DFT results

r2SCAN+rVV10 gives Mg3 N1 Te2 [P4/nmm, #129] a ΔH_f of -0.89 eV per atom.

HSE predicts that MnSb2O6 [P-31m] has a computed electronic band gap of 2.91 eV. Experimentally, MnSb2O6 (P321) has a band gap of 1.78 eV (nanostructure, photoacoustic spectroscopy).

r2SCAN+rVV10 predicts that O5 V2 [P2, #3] (nonmagnetic calculation) has a V/N of 11.5 Å³/atom. In the lab, O5 V2 (Pmmn) shows a volume of 12.80 Å³/atom (292 K, diffraction).

r2SCAN+U gives Cu1 Fe1 O5 Sr1 Tm1 [P4mm, #99] (remark: 4f moments left out) a magnetic moment of 0.00 μ_B/atom.

r²SCAN predicts that Mo2 O5 Zn1 [P-1, #2] has a ΔH_f of -1.93 eV per atom.

r²SCAN predicts that Fe8 Ni1 Rh7 [Pm-3m, #221] has a G-modulus of 63 GPa and an E of 171 GPa.

r²SCAN gives Fe1 Ge1 Mn1 [Pnma, #62] a mass density of 7.63 g/cc, a crystal binding energy relative to isolated atoms of 4.08 eV per atom and a N(E_F) of 0.311 per eV per atom.

r²SCAN predicts that Re3FeIr2 [P-6m2] has a largest local moment of 2.65 μ_B, a saturation magnetic polarisation J_s of 0.00 T, an abs((N_↑ − N_↓)/(N_↑ + N_↓)) at E_F of 0.00 % and an energy of the lowest non-ferromagnetic order relative to the ferromagnetic state of -211 meV per magnetic atom.